Calculated properties

At the DFT (r2SCAN) level, the tetragonal AgHfSbSe$_4$(100) surface (P4$_1$22) shows a VBM depth below vacuum of 5.22 eV. According to r²SCAN+rVV10, Mo<sub>2</sub>RbO<sub>4</sub>F<sub>5</sub> (011) (Pnma) (remark: about 0.5 eV more on a face of like energy; the crystal distorts in a learned potential) has an ionization potential (semilocal DFT) of 7.48 eV and an electron affinity (semilocal DFT) of 4.00 eV. In the lab, SrSnO3 (Pnma) shows a volume of 13.07 Å³/atom (diffraction). According to r²SCAN+rVV10, orthorhombic SrSnO3 (Pnma) has a volume per atom of 13.2 Å3/atom. At the DFT (r2SCAN) level, chalcopyrite MgGeAs$_2$ shows a magnetic moment per atom of 0.00 μB per atom. According to hybrid DFT (HSE06), Tl3NbO4 (Pmn21) has a calculated energy gap of 2.76 eV. At the DFT (r2SCAN) level, interstitial O in Ti5Mo3 (Pmm2) shows a binding energy of a single interstitial O atom of 6.07 eV, a ΔV on adding one O atom of 3.3 Å³ and a ΔM$_{tot}$ of the cell on adding one O atom of 0.00 Bohr magnetons. According to DD-r²SCANH with spin-orbit coupling, trigonal CsAlW$_2$O$_8$ (P$\bar{3}$m1) has a calculated energy gap of 8.46 eV. According to DFT (r2SCAN), trigonal In$_6$W$_2$TeO$_{18}$ (P321) has a ΔH$_f$ of -1.90 eV per atom.